Simulation summary

Nb2VSi2 (space group P4/mbm) | DFT-PBEsol | volume 14.7 Å³/atom
RhAuP2O8 (space group C2/m) | DFT-r2SCAN | volume 11.9 Å³/atom
Sc5Pd4Au (space group P4/mmm) | DFT-r2SCAN | volume 18.2 Å³/atom
FeMn3Co2Pt4 (space group Amm2) | DFT-PBEsol (remark: not the ground state) | volume 13.3 Å³/atom
HfZr2AlN (space group Cmcm) | DFT (LDA) | volume 16.5 Å³/atom
Hf2WAl2Ga (space group C2/m) | HISS | volume 17.2 Å³/atom
ordered W0.5Mo0.5S0.5TeSe0.5 (space group Pm) | HSE06+D3 | volume 22.5 Å³/atom
Zr12C6As2PSe3 (space group P-62m) | SevenNet-0 (machine-learned potential) | volume 16.6 Å³/atom
Sc3MnS4 (space group Pm-3m) | DFT-PBEsol | volume 16.9 Å³/atom
Cs4SrCaMg2Bi4 (space group I-42m) | DFT-r2SCAN | volume 43.2 Å³/atom
Hg3AsPCl2 (space group P1) | r2SCAN+D3(BJ) | volume 27.6 Å³/atom
SrBe2N2 (space group I4/mcm) | DFT-PBEsol | volume 11.6 Å³/atom; vs expt.: volume = 11.93 Å³/atom (diffraction)